Computed values

- calcium lanthanum palladium germanide (CaLaPd4Ge4) [No. 12], -1.5% [010] uniaxial strain: PET-OMat-S (machine-learned potential) energy relative to the unstrained cell 1.300 meV/atom, uniaxial stress, positive in tension -1.288 GPa
- gallium scandium sulfide (GaScS3), two-dimensional structure: PBE+D3(BJ) ionization energy 6.84 eV
- SiSn [No. 186], +1% isotropic strain within the (0001) plane: TPSS lowest optical phonon at the zone centre (negative if imaginary) 43.39 cm⁻¹
- wolframite WNiO4, +1.5% isotropic strain within the (001) plane: PBE mean electron mass 1.04 m_e
- calcium cadmium arsenide (CaCd2As2) [No. 164], -0.5% isotropic strain within the (0001) plane: PBE strain normal to the (0001) plane 0.345 %
- hafnium titanium nitride (Hf2Ti3N5) [No. 166], -1% isotropic strain within the (0001) plane: PBE strain normal to the (0001) plane 0.769 %
- In5P3As2 [No. 119]: PET-OMAD-S+D3(BJ) (machine-learned potential) energy of formation -0.14 eV/atom
- MgSiN2 [No. 166]: PBEsol density 3.959 g/cm³, mean distance to the nearest neighbour 1.985 Å, lattice constant a 2.831 Å, lattice constant c 14.57 Å, shortest distance from Mg to another atom 2.156 Å; vs experimental value: a = 2.838, c = 14.558 Å (powder); MgSiN2 (Pna21): density = 3140 kg/m³ (ceramic, 300 K)
- Cd3SSeTe [Cm], Cm order with 57% unlike pairs: PBE (remark: doubtful: it includes the strain energy of another functional's geometry) energy relative to the Cm order with 71% unlike pairs 1.575 meV/atom
- cobalt hafnium silicide (Co4Hf4Si7) [No. 139], biaxially strained by -3% in the (001) plane, cell otherwise fixed: PBE mean distance to the nearest neighbour 2.411 Å, shortest distance from Si to its first shell of neighbours 2.300 Å, longest distance from Si to its first shell of neighbours 2.740 Å
- HfZrNi2Sn2 [R3m], +4.5% biaxial strain in the (11-20) plane: PBE (remark: doubtful: the gap is so narrow that the bands may be crossed or inverted) calculated smallest direct gap 0.435 eV
- 2H graphite (C), -2.4% isotropic strain within the (0001) plane: rev-vdW-DF2 lattice constant a 2.406 Å, lattice constant c 6.605 Å, density 2.408 g/cm³, mean distance to the nearest neighbour 1.389 Å, shortest distance from C to its first shell of neighbours 1.389 Å, longest distance from C to its first shell of neighbours 1.389 Å; vs experimental value: unstrained C (graphite, P63/mmc): a = 2.456, c = 6.706 Å, density = 2.25 g/cm³ (fibre)
- Be2Cd3S4Te [I-4m2]: PBEsol (remark: without LO-TO splitting) top optical phonon 523 cm-1
- ZrSnSSe3 [P3m1], +2.4% biaxial strain in the (0001) plane: PBEsol hole mass (harmonic mean over directions) 0.588 m_e
- palladium niobium sulfide (Pd3Nb2S8) [No. 55], -2.25% isotropic strain within the (001) plane: rev-vdW-DF2 calculated smallest direct gap 0.871 eV
- luzonite-type Ga3AlAs4: HSE06 calculated smallest direct gap 1.674 eV; vs experimental value: Ga0.75Al0.25As (alloy, F-43m): band gap = 1.81 eV (film, 300 K, direct, reflectivity)
- SnCu2GeO6 [No. 146]: HSE06 largest spin moment on one atom 0.750 μB
- La2NiAl8 intermetallic [No. 123]: PBE density of states within about 0.4 eV of the Fermi level 0.402 states/eV per atom
- magnesium gadolinium germanide (MgGdGe2) [No. 141]: PBE+U largest spin moment on one atom 6.940 μB
- SnSi3O8 [No. 65]: r2SCAN calculated band gap 4.17 eV
- CoSr2SbO6 [No. 12]: PBE+U net moment 0.00 μB/atom
- W2S3Te [No. 31]: vdW-DF2 mean electron mass 0.58 m_e
- Sc2O3 [R3m], +1% uniaxial strain along [1-100], other dimensions held: PET-OMat-S+D3(BJ) (machine-learned potential) energy relative to the unstrained cell 0.980 meV/atom, uniaxial stress, positive in tension 2.523 GPa
- LaPt2GeSn [Pmm2], +3% uniaxial strain along [001], other dimensions held: PBEsol mean distance to the nearest neighbour 2.736 Å, shortest distance from Ge to its first shell of neighbours 2.490 Å, longest distance from Ge to its first shell of neighbours 2.643 Å
- SnSi4C5 [I-4m2]: GFN1-xTB (tight binding) hole mass (harmonic mean over directions) 0.795 m_e, shear modulus (Hill average) 119.7 GPa, Young's modulus (Hill average) 298.4 GPa, elastic constant C11 409.1 GPa, elastic constant C12 57.39 GPa
- Ga3P2As [No. 156]: PBEsol calculated smallest direct gap 1.190 eV
- ruthenium cobalt silicide (RuCo2Si6) [No. 164], -1% isotropic strain within the (11-20) plane: optB88-vdW density of states within about 0.2 eV of the Fermi level 0.352 states/eV per atom
- Hf2TiO6 [P-3m1], on the lattice of Hf2ZrO6: r2SCAN+rVV10 mean electron mass 2.57 m_e
- titanium platinum silicide (TiPtSi) [No. 216]: PET-OMat-S (machine-learned potential) longitudinal speed of sound in a polycrystal 5.416 km/s, transverse speed of sound in a polycrystal 2.842 km/s, elastic Debye temperature 367.5 K
- Ni3LaB4O12 [No. 155]: r2SCAN largest spin moment on one atom 1.280 μB
- AlIn2Sb2As [No. 44]: PBEsol volume 30.4 Å³/atom
- Cd3Be3SSe5 [P3m1]: SevenNet-l3i5+D3(BJ) (machine-learned potential) volume 21.8 Å³/atom